Relaxed structures from a DFT study of B on Ta's site in SrBi2Ta2O9 (Cmc21)

They can include metastable forms and reference structures, such as a clean host or a free molecule. Learned potentials proposed many of the starting structures, and made any amorphous part.

A periodic cell (1 B, 16 Bi, 72 O, 8 Sr and 15 Ta atoms, charge +3, net moment 1 μB), relaxed in DD-RSH-CAM with forces of up to 0.24 eV/Å left:
112
Lattice="0 0 -11.1166 0 11.1055 -5.5583 12.5713 -2.7764 0" pbc="T T T"
O 10.532 8.366 -15.533
O 1.728 8.405 -15.426
O 6.263 8.479 -15.096
O 8.701 4.462 -14.202
Ta 10.54 4.178 -14.058
O 0.045 6.764 -14.096
Sr 12.555 6.999 -14.085
O 3.922 7.285 -14.123
Ta 2.072 7.024 -13.966
Bi 5.04 4.058 -13.408
Bi 7.513 6.811 -13.382
Bi 5.006 9.543 -13.37
O 10.676 8.323 -12.778
O 10.593 2.76 -12.737
O 10.908 5.54 -12.701
O 1.748 8.43 -12.69
O 2.037 5.582 -12.621
O 6.237 2.611 -12.346
O 6.338 5.406 -12.323
O 6.247 8.204 -12.314
Sr 12.357 -1.4 -11.522
O 8.641 1.124 -11.371
O 3.898 3.818 -11.44
O 8.716 6.697 -11.407
O 3.884 9.466 -11.413
O 0.142 10.025 -11.445
Ta 10.463 1.393 -11.273
Ta 2.064 4.131 -11.267
Sr 12.545 4.08 -11.263
O 0.022 4.302 -11.295
Ta 10.531 6.933 -11.304
Ta 2.045 9.613 -11.086
Bi 5.13 1.537 -10.846
Bi 7.493 -1.221 -10.626
Bi 7.511 4.297 -10.567
Bi 5.033 7.076 -10.578
O 1.946 0.178 -9.977
O 10.569 2.836 -9.981
O 10.583 8.371 -9.989
O 10.831 0.012 -9.942
O 1.75 2.568 -9.934
O 10.963 5.606 -9.938
O 1.697 8.306 -9.863
O 2.062 5.449 -9.839
O 6.316 0.176 -9.579
O 6.202 2.898 -9.571
O 6.231 8.473 -9.556
B 1.35 1.326 -9.498
O 6.306 5.69 -9.52
O 0.17 1.206 -8.816
O 8.658 -1.114 -8.571
O 8.7 4.488 -8.625
O 3.894 7.276 -8.611
Ta 10.458 -1.361 -8.532
Sr 0.068 4.091 -8.527
Ta 10.53 4.179 -8.5
O 0.059 6.707 -8.537
Ta 2.066 6.872 -8.39
Sr 12.537 6.981 -8.428
Bi 7.467 1.268 -7.877
Bi 5.051 4.123 -7.771
Bi 7.53 6.834 -7.833
Bi 5.001 9.547 -7.829
O 10.944 -0.033 -7.181
O 2.394 0.551 -7.185
O 2.806 1.745 -7.191
O 10.59 2.753 -7.195
O 10.518 8.316 -7.197
O 2.137 5.497 -7.1
O 10.885 5.537 -7.146
O 1.731 8.296 -7.08
O 1.793 2.631 -7.007
O 6.295 -0.123 -6.78
O 6.184 2.63 -6.814
O 6.296 5.468 -6.774
O 6.261 8.244 -6.759
O 8.705 1.095 -5.858
Ta 10.515 1.38 -5.759
O 3.935 3.876 -5.79
O 0.123 4.318 -5.847
O 8.656 6.604 -5.838
O 12.565 7.157 -5.8
O 3.888 9.476 -5.809
Sr 12.548 -1.384 -5.664
Sr 12.559 4.16 -5.688
Ta 10.488 6.929 -5.72
Ta 2.043 9.731 -5.703
Ta 2.107 4.237 -5.544
Bi 7.476 -1.24 -5.113
Bi 5.05 1.577 -4.997
Bi 7.563 4.354 -5.015
Bi 5.031 7.127 -5.013
O 10.88 0.024 -4.392
O 2.06 0.059 -4.408
O 10.639 2.796 -4.418
O 10.885 5.582 -4.365
O 1.739 2.822 -4.298
O 2.089 5.623 -4.296
O 6.328 0.147 -3.983
O 6.299 2.92 -3.951
O 6.316 5.709 -3.984
O 8.628 -1.061 -3.072
O 12.564 -1.571 -2.987
Ta 10.458 -1.364 -2.995
O 3.92 1.711 -2.995
Ta 2.077 1.412 -2.896
Sr 12.529 1.408 -2.909
Bi 7.554 1.201 -2.354
O 2.022 -0.046 -1.638
O 10.791 0.019 -1.63
O 1.683 2.764 -1.573
O 6.262 -0.058 -1.192

A periodic cell (1 B, 16 Bi, 72 O, 8 Sr and 15 Ta atoms, charge +2), relaxed in DD-RSH-CAM with forces of up to 0.32 eV/Å left:
112
Lattice="0 0 -11.1166 0 11.1055 -5.5583 12.5713 -2.7764 0" pbc="T T T"
O 1.676 8.328 -15.452
O 10.543 8.318 -15.482
O 6.259 8.491 -15.105
O 8.654 4.335 -14.172
O 3.913 7.32 -14.155
O 0.009 6.721 -14.103
Ta 10.495 4.088 -14.02
Sr 12.38 6.723 -14.009
Ta 2.073 7.007 -14.038
Bi 5.064 4.032 -13.437
Bi 7.535 6.806 -13.356
Bi 5.02 9.548 -13.405
O 10.617 2.654 -12.703
O 10.797 5.436 -12.654
O 2.102 5.519 -12.724
O 10.517 8.237 -12.737
O 1.678 8.262 -12.657
O 1.74 2.759 -12.641
O 6.249 2.612 -12.368
O 6.337 5.393 -12.336
O 6.244 8.184 -12.329
O 3.93 3.767 -11.361
O 8.646 6.619 -11.354
O 12.548 7.129 -11.361
O 3.883 9.407 -11.433
O 8.741 0.986 -11.343
Ta 2.139 4.28 -11.268
Ta 2.043 9.729 -11.273
Ta 10.546 1.315 -11.232
Sr 12.558 4.158 -11.219
O 0.129 4.314 -11.197
Ta 10.487 6.936 -11.223
Sr 0.132 1.379 -11.123
Bi 5.155 1.576 -10.87
Bi 7.509 -1.216 -10.659
Bi 7.524 4.37 -10.609
Bi 5.031 7.16 -10.589
O 2.208 5.712 -9.973
O 10.956 -0.062 -9.864
O 10.594 2.759 -9.918
O 10.87 5.555 -9.889
O 10.509 8.344 -9.922
O 1.711 8.423 -9.907
O 1.998 -0.032 -9.745
O 6.355 0.19 -9.572
O 6.23 2.902 -9.593
O 1.741 2.992 -9.618
O 6.228 8.552 -9.563
O 6.313 5.723 -9.538
O 8.677 -1.112 -8.568
O 8.674 4.466 -8.579
O 0.064 6.764 -8.56
O 3.933 7.447 -8.556
Ta 10.457 -1.425 -8.478
B 1.472 0.375 -8.517
O 0.204 0.9 -8.527
Sr 12.487 1.473 -8.477
O 2.46 2.581 -8.481
Ta 10.498 4.172 -8.469
Ta 2.078 7.007 -8.458
Sr -0.001 9.742 -8.466
Bi 7.479 1.254 -7.92
Bi 4.987 9.5 -7.863
Bi 5.072 4.108 -7.842
Bi 7.56 6.81 -7.815
O 1.686 2.933 -7.365
O 1.987 -0.098 -7.345
O 10.587 2.727 -7.154
O 10.528 8.268 -7.181
O 10.94 -0.094 -7.141
O 10.894 5.509 -7.119
O 2.145 5.629 -7.135
O 1.698 8.371 -7.095
O 6.155 2.577 -6.872
O 6.357 -0.169 -6.788
O 6.32 5.441 -6.781
O 6.271 8.232 -6.768
O 3.918 3.803 -5.891
O 0.101 4.315 -5.851
O 8.717 1.009 -5.807
Sr 0.114 1.369 -5.818
O 8.664 6.617 -5.844
O 3.886 9.384 -5.788
Ta 10.531 1.319 -5.71
Sr 12.554 4.134 -5.703
Ta 2.101 4.23 -5.686
Ta 10.515 6.922 -5.706
O 12.563 7.142 -5.734
Ta 2.056 9.716 -5.669
Bi 7.54 -1.164 -5.123
Bi 5.004 1.59 -5.041
Bi 7.564 4.355 -5.013
Bi 5.046 7.14 -5.036
O 10.959 -0.016 -4.363
O 2.053 0.064 -4.437
O 10.617 2.717 -4.375
O 1.76 2.805 -4.379
O 10.805 5.502 -4.356
O 2.088 5.59 -4.374
O 6.386 0.211 -4.006
O 6.218 2.974 -4.018
O 6.334 5.711 -3.969
O 8.734 -0.922 -2.978
O 0.037 1.166 -3.004
O 3.914 1.708 -3.035
Ta 10.565 -1.372 -2.904
Ta 2.066 1.429 -2.895
Sr 0.036 4.167 -2.921
Bi 7.625 1.124 -2.36
O 10.989 -0.054 -1.522
O 2.054 0.015 -1.527
O 6.323 -0.07 -1.174

A periodic cell (1 B, 16 Bi, 72 O, 8 Sr and 15 Ta atoms, charge +1, net moment 1 μB), relaxed in DD-RSH-CAM with forces of up to 0.31 eV/Å left:
112
Lattice="0 0 -11.1166 0 11.1055 -5.5583 12.5713 -2.7764 0" pbc="T T T"
O 10.574 8.35 -15.501
O 1.666 8.359 -15.44
O 6.255 8.546 -15.089
O 8.666 4.444 -14.206
O 12.565 3.964 -14.122
O 3.91 7.376 -14.135
Ta 10.505 4.117 -14.026
Sr 12.444 6.786 -13.994
Ta 2.074 6.994 -13.983
Bi 5.029 4.043 -13.407
Bi 7.539 6.799 -13.376
Bi 5.031 9.542 -13.399
O 10.47 2.676 -12.758
O 2.082 5.497 -12.84
O 10.817 5.46 -12.66
O 10.512 8.251 -12.732
O 1.653 8.231 -12.611
O 6.24 2.603 -12.373
O 6.353 5.386 -12.344
O 6.237 8.177 -12.332
O 8.742 0.949 -11.373
O 3.957 3.809 -11.446
O 0.002 4.481 -11.403
O 3.878 9.367 -11.403
O 8.643 6.568 -11.33
O 12.525 7.106 -11.285
Ta 2.042 9.727 -11.267
Sr 0.15 1.396 -11.158
Ta 10.576 1.357 -11.235
Ta 2.104 4.186 -11.243
Sr 12.569 4.174 -11.197
Ta 10.49 6.929 -11.215
Bi 5.148 1.627 -10.846
Bi 7.559 -1.157 -10.641
Bi 7.554 4.422 -10.604
Bi 5.005 7.183 -10.588
O 1.649 2.963 -10.007
O 2.127 5.703 -10.011
O 11.009 -0.013 -9.877
O 10.544 2.787 -9.932
O 10.86 5.556 -9.873
O 1.699 8.407 -9.868
O 10.485 8.364 -9.944
O 2 0.005 -9.709
O 6.382 0.246 -9.586
O 6.196 2.958 -9.587
O 6.22 8.557 -9.55
O 6.32 5.746 -9.53
O 8.747 -1.052 -8.601
O 8.678 4.5 -8.56
O 3.928 7.39 -8.568
Ta 10.533 -1.408 -8.479
B 1.536 0.563 -8.454
O 0.176 0.947 -8.485
Sr 0.083 4.173 -8.499
Ta 10.508 4.164 -8.458
O 0.045 6.734 -8.532
Ta 2.076 6.993 -8.465
Sr 0.018 9.728 -8.442
O 2.433 1.89 -8.005
Bi 7.513 1.258 -7.893
Bi 5.072 4.119 -7.847
Bi 7.554 6.822 -7.823
Bi 5 9.543 -7.836
O 1.895 -0.23 -7.306
O 1.74 2.575 -7.178
O 10.575 2.713 -7.171
O 2.139 5.472 -7.237
O 10.524 8.27 -7.195
O 10.981 -0.078 -7.135
O 10.902 5.51 -7.107
O 1.731 8.316 -7.062
O 6.166 2.592 -6.875
O 6.381 -0.159 -6.795
O 6.315 5.447 -6.796
O 6.253 8.23 -6.767
O 3.927 3.8 -5.866
O 0.13 4.326 -5.878
O 8.737 1.005 -5.813
O 8.674 6.631 -5.843
O 3.892 9.418 -5.762
O 0.014 9.939 -5.766
Sr 0.016 1.325 -5.694
Ta 10.549 1.335 -5.721
Sr 12.562 4.155 -5.694
Ta 10.523 6.931 -5.701
Ta 2.119 4.254 -5.632
Ta 2.055 9.744 -5.606
Bi 7.551 -1.158 -5.088
Bi 5.032 1.616 -5.036
Bi 7.573 4.386 -5.023
Bi 5.044 7.197 -5.027
O 10.956 0.009 -4.356
O 2.061 0.067 -4.439
O 1.743 2.818 -4.38
O 10.618 2.758 -4.411
O 10.839 5.548 -4.362
O 2.128 5.651 -4.427
O 6.383 0.209 -3.992
O 6.255 2.981 -4.031
O 6.366 5.777 -3.994
O 8.718 -0.932 -3.001
O 0.026 1.144 -3.031
O 3.919 1.731 -3.034
Ta 10.558 -1.366 -2.893
Ta 2.074 1.422 -2.9
Sr 0.022 4.193 -2.888
Bi 7.635 1.155 -2.326
O 1.701 2.78 -1.615
O 10.972 -0.06 -1.538
O 2.065 0.019 -1.535
O 6.323 -0.078 -1.182

A periodic cell (1 B, 16 Bi, 72 O, 8 Sr and 15 Ta atoms), relaxed in DD-RSH-CAM with forces of up to 0.15 eV/Å left:
112
Lattice="0 0 -11.1166 0 11.1055 -5.5583 12.5713 -2.7764 0" pbc="T T T"
O 10.589 8.357 -15.51
O 1.663 8.36 -15.44
O 6.247 8.544 -15.098
O 8.669 4.497 -14.216
O 3.906 7.358 -14.157
O 12.554 3.945 -14.129
Ta 10.511 4.13 -14.028
Sr 12.487 6.829 -13.996
Ta 2.07 6.96 -14.023
Bi 5.021 4.019 -13.416
Bi 7.544 6.773 -13.385
Bi 5.029 9.525 -13.405
O 2.09 5.476 -12.862
O 10.428 2.683 -12.774
O 10.834 5.466 -12.664
O 10.511 8.246 -12.738
O 1.661 8.2 -12.62
O 6.228 2.579 -12.369
O 6.364 5.359 -12.359
O 6.226 8.155 -12.342
O 8.744 0.935 -11.391
O 12.547 1.736 -11.447
O 3.957 3.784 -11.44
O 3.88 9.341 -11.398
Ta 2.106 4.198 -11.259
O 8.649 6.534 -11.336
O 12.515 7.095 -11.266
Ta 2.039 9.717 -11.285
Sr 0.136 1.395 -11.167
Ta 10.588 1.371 -11.244
Ta 10.499 6.931 -11.216
Sr 0.004 6.96 -11.196
Bi 5.123 1.629 -10.818
Bi 7.579 -1.158 -10.64
Bi 7.564 4.43 -10.604
Bi 4.994 7.192 -10.591
O 1.578 2.968 -10.078
O 2.121 5.695 -10.014
O 10.461 8.364 -9.95
O 11.009 0.004 -9.887
O 10.518 2.802 -9.949
O 10.859 5.559 -9.872
O 1.683 8.391 -9.869
O 2.006 0.024 -9.679
O 6.4 0.238 -9.591
O 6.182 2.96 -9.574
O 6.217 8.558 -9.554
O 6.328 5.753 -9.538
O 8.76 -1.045 -8.614
O 8.681 4.521 -8.559
O 3.927 7.386 -8.581
Ta 10.559 -1.402 -8.478
O 0.169 0.994 -8.46
Sr 0.137 4.121 -8.486
Ta 10.514 4.159 -8.457
O 0.032 6.719 -8.525
Ta 2.07 7.007 -8.452
B 1.595 0.699 -8.383
Sr 0.033 9.723 -8.441
O 2.454 1.86 -7.992
Bi 7.524 1.24 -7.877
Bi 5.052 4.082 -7.838
Bi 7.552 6.799 -7.833
Bi 5.002 9.534 -7.834
O 1.843 -0.261 -7.271
O 10.537 2.708 -7.178
O 2.135 5.504 -7.219
O 10.527 8.266 -7.201
O 10.963 -0.075 -7.131
O 1.67 2.693 -7.137
O 10.915 5.508 -7.104
O 1.738 8.327 -7.071
O 6.165 2.574 -6.865
O 6.381 -0.182 -6.805
O 6.316 5.421 -6.806
O 6.24 8.204 -6.776
O 8.725 0.986 -5.819
O 3.927 3.786 -5.849
O 0.08 4.342 -5.85
O 8.685 6.613 -5.835
O 0.026 9.949 -5.763
Sr 0.07 1.345 -5.732
Ta 10.548 1.342 -5.716
Ta 2.099 4.175 -5.696
Sr 0.024 6.923 -5.697
Ta 10.531 6.927 -5.702
O 3.89 9.421 -5.746
Ta 2.061 9.79 -5.562
Bi 7.567 -1.156 -5.078
Bi 5.029 1.61 -5.049
Bi 7.573 4.386 -5.03
Bi 5.028 7.195 -5.039
O 2.086 5.62 -4.451
O 2.07 0.042 -4.421
O 10.952 0.006 -4.356
O 10.577 2.771 -4.418
O 10.861 5.557 -4.362
O 1.732 2.813 -4.348
O 6.382 0.203 -4.001
O 6.247 2.984 -4.03
O 6.362 5.779 -4.008
O 8.717 -0.938 -3.008
O 0.021 1.127 -3.033
O 3.92 1.738 -3.031
Ta 10.565 -1.369 -2.901
Ta 2.072 1.421 -2.906
Sr 0.035 4.191 -2.917
Bi 7.647 1.146 -2.315
O 1.69 2.776 -1.626
O 10.968 -0.06 -1.549
O 2.069 0.03 -1.513
O 6.337 -0.108 -1.2

A periodic cell (1 B, 16 Bi, 72 O, 8 Sr and 15 Ta atoms, charge -2), relaxed in DD-RSH-CAM with forces of up to 0.13 eV/Å left:
112
Lattice="0 0 -11.1166 0 11.1055 -5.5583 12.5713 -2.7764 0" pbc="T T T"
O 10.353 8.39 -15.572
O 6.237 8.508 -15.143
O 8.705 4.574 -14.18
O 3.89 7.334 -14.202
O 0.001 6.723 -14.108
Ta 2.052 6.994 -14.055
Sr 0.147 9.878 -14.072
Ta 10.534 4.201 -14.037
Bi 5.001 3.97 -13.437
Bi 7.543 6.702 -13.43
Bi 5.014 9.515 -13.407
O 10.484 2.715 -12.81
O 2.04 5.559 -12.812
O 10.297 8.238 -12.76
O 1.65 2.745 -12.659
O 10.921 5.52 -12.676
O 1.717 8.411 -12.744
O 6.36 5.323 -12.377
O 6.204 8.115 -12.367
O 6.171 2.55 -12.328
O 3.931 3.811 -11.46
O 8.679 1.003 -11.423
O 12.547 1.68 -11.384
O 3.889 9.368 -11.377
O 0.004 10.022 -11.436
O 8.689 6.448 -11.328
Sr 0.035 6.942 -11.274
Ta 10.503 6.921 -11.26
Ta 10.529 1.379 -11.248
Ta 2.085 4.168 -11.244
Ta 2.063 9.769 -11.243
Sr 0.194 1.391 -11.002
Bi 5.037 1.57 -10.748
Bi 7.566 -1.19 -10.613
Bi 7.531 4.366 -10.6
Bi 5.015 7.132 -10.627
O 2.126 5.723 -10.077
O 2.001 -0.123 -10.007
O 10.445 2.868 -10.037
O 10.502 8.383 -10.003
O 10.849 0.082 -9.886
O 1.717 2.989 -9.93
O 10.964 5.602 -9.901
O 1.656 8.421 -9.925
O 6.316 0.197 -9.61
O 6.329 5.735 -9.593
O 6.229 8.507 -9.597
O 6.133 2.889 -9.533
O 8.57 -0.913 -8.665
O 8.703 4.546 -8.626
O 0.008 6.604 -8.635
O 3.877 7.365 -8.611
O 12.312 -1.61 -8.529
Ta 10.459 -1.417 -8.45
Ta 10.546 4.15 -8.496
Ta 2.046 6.924 -8.494
Sr 0.002 9.754 -8.454
Sr 0.105 3.968 -8.424
Bi 7.519 1.152 -7.906
O 3.867 1.707 -7.859
Bi 4.992 9.499 -7.852
Bi 4.878 3.791 -7.791
Bi 7.537 6.689 -7.835
B 2.645 1.488 -7.341
O 2.112 5.431 -7.252
O 10.448 8.234 -7.256
O 10.515 2.706 -7.217
O 1.589 8.231 -7.177
O 10.766 -0.056 -7.079
O 10.92 5.474 -7.139
O 2.185 0.221 -7.006
O 1.841 2.569 -6.964
O 6.349 -0.195 -6.794
O 6.323 5.351 -6.773
O 6.222 8.143 -6.817
O 6.252 2.601 -6.721
O 0.046 4.318 -5.871
O 8.69 6.489 -5.867
O 3.902 9.283 -5.878
O 8.652 1.068 -5.77
O 12.515 7.2 -5.836
Sr 0.006 1.405 -5.725
Ta 10.471 1.371 -5.7
O 3.918 3.822 -5.725
Sr 12.546 4.121 -5.7
Ta 2.068 4.152 -5.657
Ta 10.52 6.942 -5.702
Ta 2.058 9.703 -5.7
Bi 7.566 -1.215 -5.054
Bi 5.082 1.568 -5.074
Bi 7.532 4.351 -5.125
Bi 5.04 7.138 -5.103
O 10.578 2.853 -4.45
O 2.05 0.052 -4.351
O 2.041 5.61 -4.436
O 1.618 8.291 -4.414
O 10.9 0.066 -4.33
O 1.673 2.844 -4.279
O 10.923 5.62 -4.346
O 6.371 0.156 -4.018
O 6.258 2.94 -3.975
O 6.371 5.745 -4.02
O 8.691 -0.978 -3.055
O 12.551 -1.621 -3.033
O 3.883 1.773 -2.983
Ta 10.542 -1.377 -2.895
Ta 2.056 1.416 -2.887
Sr 12.562 1.425 -2.874
Bi 7.559 1.165 -2.296
O 2.052 -0.063 -1.648
O 10.913 -0.065 -1.543
O 6.27 -0.122 -1.217

A periodic cell (1 B, 16 Bi, 72 O, 8 Sr and 15 Ta atoms, charge -1, net moment 1 μB), relaxed in DD-RSH-CAM with forces of up to 0.33 eV/Å left:
112
Lattice="0 0 -11.1166 0 11.1055 -5.5583 12.5713 -2.7764 0" pbc="T T T"
O 10.349 8.384 -15.564
O 6.235 8.537 -15.12
O 8.703 4.558 -14.193
O 3.895 7.345 -14.192
O -0.001 6.715 -14.122
Sr 0.146 9.872 -14.059
Ta 10.552 4.189 -14.027
Ta 2.052 6.994 -14.045
Bi 5.017 4.018 -13.431
Bi 7.557 6.741 -13.404
Bi 5.016 9.494 -13.404
O 10.493 2.713 -12.803
O 2.037 5.54 -12.831
O 10.309 8.23 -12.75
O 1.666 2.731 -12.661
O 10.91 5.511 -12.669
O 1.701 8.377 -12.723
O 6.208 2.59 -12.354
O 6.365 5.358 -12.364
O 6.213 8.134 -12.354
O 3.941 3.828 -11.478
O 8.679 1.003 -11.427
O 12.55 1.663 -11.381
O 12.569 7.225 -11.413
O 3.872 9.34 -11.368
O 8.679 6.468 -11.309
Sr 0.016 6.919 -11.257
Ta 10.53 1.371 -11.238
Ta 2.09 4.167 -11.244
Ta 10.506 6.917 -11.245
Ta 2.045 9.719 -11.201
Sr 0.198 1.393 -11
Bi 5.08 1.607 -10.805
Bi 7.583 -1.158 -10.601
Bi 7.564 4.386 -10.602
Bi 5.008 7.135 -10.597
O 2.125 5.726 -10.087
O 2.006 -0.122 -10.017
O 10.447 2.863 -10.031
O 10.506 8.382 -9.995
O 10.84 0.077 -9.879
O 1.732 2.989 -9.927
O 10.955 5.594 -9.892
O 1.64 8.404 -9.898
O 6.327 0.237 -9.613
O 6.162 2.935 -9.554
O 6.239 8.507 -9.586
O 6.318 5.71 -9.542
O 8.572 -0.919 -8.658
O 8.703 4.555 -8.62
O 0.006 6.592 -8.624
O 3.877 7.338 -8.605
O 12.316 -1.612 -8.533
Ta 10.541 4.147 -8.483
Ta 2.038 6.899 -8.478
Ta 10.462 -1.423 -8.439
Sr 0.089 3.965 -8.423
Sr 12.56 6.973 -8.433
O 3.627 1.611 -8.04
Bi 7.52 1.172 -7.909
Bi 5.077 4.04 -7.813
Bi 7.599 6.765 -7.844
Bi 5.008 9.514 -7.845
B 2.437 1.398 -7.379
O 2.106 5.399 -7.266
O 10.44 8.228 -7.255
O 10.508 2.698 -7.21
O 1.595 8.211 -7.163
O 10.761 -0.064 -7.066
O 2.115 0.136 -7.066
O 10.921 5.468 -7.13
O 1.789 2.522 -6.987
O 6.329 -0.17 -6.806
O 6.218 2.608 -6.789
O 6.352 5.39 -6.809
O 6.251 8.16 -6.809
O 0.053 4.313 -5.864
O 8.685 6.499 -5.886
O 3.912 9.272 -5.869
O 8.644 1.075 -5.751
O 3.919 3.827 -5.789
O 12.514 7.199 -5.834
Sr 12.525 -1.381 -5.669
Ta 10.464 1.369 -5.694
Sr 12.54 4.116 -5.693
Ta 10.529 6.945 -5.69
Ta 2.065 9.696 -5.7
Ta 2.078 4.16 -5.65
Bi 7.554 -1.185 -5.067
Bi 5.08 1.619 -5.066
Bi 5.049 7.176 -5.085
Bi 7.61 4.375 -5.047
O 2.058 0.055 -4.383
O 10.57 2.852 -4.447
O 2.064 5.606 -4.446
O 1.623 8.289 -4.406
O 10.891 0.064 -4.319
O 1.692 2.83 -4.297
O 10.912 5.618 -4.341
O 6.352 0.172 -4.018
O 6.277 2.961 -3.988
O 6.401 5.771 -4.019
O 12.555 -1.621 -3.031
O 8.681 -0.982 -3.048
O 3.893 1.774 -3.001
Ta 10.533 -1.375 -2.883
Ta 2.066 1.409 -2.889
Sr 12.566 1.408 -2.871
Bi 7.578 1.171 -2.316
O 2.068 -0.085 -1.668
O 10.91 -0.072 -1.534
O 6.262 -0.084 -1.22

A periodic cell (16 Bi, 72 O, 8 Sr and 16 Ta atoms), relaxed in DD-RSH-CAM with forces of up to 0.14 eV/Å left:
112
Lattice="0 0 -11.1166 0 11.1055 -5.5583 12.5713 -2.7764 0" pbc="T T T"
O 10.525 8.35 -15.495
O 1.692 8.346 -15.446
O 6.231 8.5 -15.105
O 8.681 4.5 -14.15
O 3.904 7.265 -14.156
O 0.009 6.716 -14.095
Ta 10.513 4.168 -14.02
Ta 2.066 6.94 -14.014
Sr 0.002 9.72 -14.015
Bi 5.045 3.972 -13.388
Bi 7.555 6.755 -13.357
Bi 5.06 9.533 -13.393
O 1.688 2.737 -12.666
O 10.524 2.728 -12.718
O 2.063 5.498 -12.728
O 10.888 5.514 -12.668
O 1.7 8.289 -12.661
O 10.529 8.287 -12.72
O 6.253 2.614 -12.322
O 6.347 5.371 -12.325
O 6.259 8.165 -12.322
O 8.681 1.02 -11.366
O 3.9 3.793 -11.358
O 8.681 6.597 -11.38
O 0.002 4.384 -11.327
O 12.568 7.154 -11.328
O 3.902 9.364 -11.347
Sr 0.003 1.362 -11.243
Ta 10.522 1.371 -11.24
Ta 2.068 4.146 -11.237
Sr 0.01 6.921 -11.237
Ta 10.525 6.925 -11.238
Ta 2.076 9.701 -11.24
Bi 7.538 -1.203 -10.601
Bi 5.018 1.571 -10.595
Bi 7.528 4.332 -10.604
Bi 5.028 7.119 -10.583
O 2.065 0.026 -9.94
O 10.9 0.011 -9.893
O 1.682 2.795 -9.889
O 10.528 2.795 -9.933
O 2.059 5.582 -9.948
O 10.883 5.565 -9.89
O 1.692 8.348 -9.889
O 10.533 8.353 -9.932
O 6.321 0.151 -9.53
O 6.244 2.924 -9.547
O 6.333 5.708 -9.543
O 6.244 8.488 -9.541
O 8.686 -1.047 -8.594
O 3.896 1.742 -8.596
O 8.681 4.491 -8.575
O 0.013 6.707 -8.557
O 3.901 7.275 -8.603
Ta 10.515 -1.384 -8.462
O 0.013 1.147 -8.55
Ta 2.056 1.391 -8.459
Sr 0.005 4.173 -8.457
Ta 10.511 4.171 -8.461
Ta 2.056 6.947 -8.459
Sr 0.009 9.73 -8.461
Bi 7.534 1.215 -7.832
Bi 5.023 3.982 -7.807
Bi 7.543 6.751 -7.819
Bi 5.041 9.532 -7.812
O 2.058 -0.051 -7.164
O 10.546 2.729 -7.16
O 2.055 5.501 -7.171
O 10.539 8.283 -7.16
O 10.899 -0.038 -7.109
O 1.69 2.733 -7.105
O 10.9 5.515 -7.111
O 1.694 8.287 -7.108
O 6.351 -0.177 -6.769
O 6.234 2.599 -6.768
O 6.336 5.381 -6.762
O 6.25 8.158 -6.766
O 8.685 1.042 -5.814
O 3.904 3.813 -5.821
O 0.017 4.373 -5.766
O 8.684 6.586 -5.817
O 3.903 9.361 -5.816
O 0.008 9.929 -5.759
Sr 0.007 1.361 -5.672
Ta 10.515 1.37 -5.686
Ta 2.06 4.148 -5.68
Sr 0.005 6.915 -5.677
Ta 10.519 6.922 -5.684
Ta 2.068 9.699 -5.677
Bi 7.534 -1.217 -5.048
Bi 5.033 1.558 -5.026
Bi 7.537 4.345 -5.049
Bi 5.031 7.11 -5.032
O 2.051 0.028 -4.383
O 10.54 2.796 -4.376
O 2.05 5.583 -4.385
O 10.894 0.013 -4.334
O 1.702 2.795 -4.329
O 10.891 5.562 -4.335
O 6.341 0.161 -3.987
O 6.239 2.941 -3.99
O 6.336 5.711 -3.989
O 8.684 -1.045 -3.018
O 0.012 1.161 -2.991
O 3.903 1.724 -3.026
Ta 10.514 -1.381 -2.903
Ta 2.063 1.389 -2.898
Sr 0.005 4.173 -2.9
Bi 7.553 1.203 -2.247
O 2.048 -0.051 -1.605
O 10.898 -0.035 -1.552
O 6.342 -0.172 -1.205
